According to DFT-LDA, Ba₃Fe₂PbO₉ (P3̄m1, no. 164) (remark: not the ground state) has a calculated E_g of 0.00 eV. At the r2SCAN meta-GGA level, Zr₂PdAu₃ (P4mm, no. 99) shows a calculated E_g of 0.00 eV. At the M08-SO level, WO2Cl2 (Pmc21) (-3% biaxial strain in the (100) plane, other dimensions held) shows a calculated E_g of 5.27 eV. In the lab, unstrained WO2Cl2 (Cc) shows a band gap of 2.8 eV (UV-vis diffuse reflectance). At the HSE06 hybrid DFT level, SrCaMnSeO₆ (I4̄, no. 82) (remark: not the ground state) shows a calculated E_g of 0.00 eV. According to GGA-PBEsol, Ba₂ZnO₃ (Immm, no. 71) has a calculated E_g of 0.83 eV. At the M05-2X level, SnGeSi4 (Imm2) (at 2 GPa) shows a calculated E_g of 2.63 eV. At the HSE06 hybrid DFT level, NaYSeTe (I212121) (-1.6% biaxial strain in the (001) plane) shows a calculated E_g of 3.22 eV. At the MS-B86bl level, Ni₂CuAl (I4/mmm, no. 139) shows a calculated E_g of 0.00 eV.